compound & symmetry & case & functional & calculated energy band gap [eV] & experiment \\
\hline
HfScMgN$_{3}$ & C2/m & - & HSE06 & 1.64 & - \\
TiTh$_{11}$Cs$_{24}$Se$_{36}$ & Cm & - & HSEsol & 2.41 & - \\
SnBeP$_{2}$ & I$\bar{4}$2d & - & HSE06 & 1.65 & - \\
magnesium niobate & P$\bar{3}$ & - & HSE06 & 4.98 & MgNb2O6 (Pbcn): optical gap = 4.2 eV (single crystal, 15 K, optical absorption edge) \\
TiSi$_{2}$N$_{4}$ & R$\bar{3}$m & - & HSE06 & 1.86 & - \\
CsRb(SH)(SeH) & P4 & - & HSE06 & 4.28 & - \\
Hf$_{3}$ScCsTe$_{2}$S$_{6}$ & P$\bar{3}$m1 & - & HSE06 & 1.19 & - \\
Cd$_{2}$Sr$_{4}$As$_{2}$Se$_{3}$ & P6$_{3}$/mmc & - & G0W0 with spin-orbit coupling & 1.83 & - \\
LiGaAl2O2N2 & Pmc21 & - & HSE06 & 4.66 & - \\
NiAs-type magnesium selenide & - & start: r²SCAN & GW (G0W0@r2SCAN) & 4.15 & MgSe (zincblende, F-43m): band gap = 4.0 eV \\
Al$_{4}$Cd$_{5}$S$_{11}$ & C2 & - & HSE06 & 3.20 & - \\
ordered AcAs$_{0.25}$P$_{0.75}$ & Pm$\bar{3}$m & - & HSE06 & 0.50 & - \\
α-gallium oxide & - & - & DD-RSH-CAM with spin-orbit coupling & 5.88 & band gap = 5.1 eV (α, corundum) \\
Sn3O4F4 & P-1 & - & r2SCAN+rVV10 & 2.93 & - \\
Al$_{10}$Ga$_{4}$Ca$_{2}$Sr$_{10}$O$_{32}$Te & I$\bar{4}$ & - & HSE06 & 2.32 & - \\
alpha-sodium metavanadate & C2/c & - & HSE06 & 4.87 & band gap = 3.1 eV (powder, 295 K, diffuse reflectance) \\
YZr2N3 & I4/mmm & - & HSE06 & 0.00 & - \\
LiGdHg10Se4S8 & P1 & - & HSE06 & 0.80 & - \\
Gd3Bi3Cd2TeO13 & C2/m & - & HSE06 & 2.12 & - \\
mercury telluride & P3$_{2}$21 & - & HSE06+D3 & 0.84 & HgTe (F-43m): band gap = 0 eV (a semimetal, at an unstated temperature) \\
NbSr$_{2}$TlO$_{6}$ & P2$_{1}$/c & - & PBEsol & 2.17 & - \\
AuCa$_{2}$N & R$\bar{3}$m & - & HSE06 & 1.33 & - \\
InN & P63mc & - & HSE06 & 0.53 & InN (phase not stated): band gap = 0.7 eV (typical value) \\
Ba2Zn & I4/mmm & - & PBEsol & 0.00 & - \\